Computed values

| Formula | Space group | Case | Functional | Calculated band gap [eV] | lab value |
|---|---|---|---|---|---|
| AgAs2AuCa2 | Amm2, No. 38 | - | DFT (r2SCAN) | 0.00 | - |
| As3GaIn5Sb3 | Pmm2, No. 25 | +1.2% strain applied along the [100] axis | DFT (PBEsol) | 0.00 | - |
| GeSe2 | I-42d, No. 122 | in the GeS2 lattice | DFT (PBEsol) | 0.72 | unstrained GeSe2 (amorphous): optical gap = 2.2 eV (optical absorption) |
| open-framework Si (Si24) | - | sheared by +1.12% between the [010] and [100] axes | B3PW91 | 1.51 | unstrained Si (Cmcm): band gap = 1.29 eV (powder, optical absorption edge) |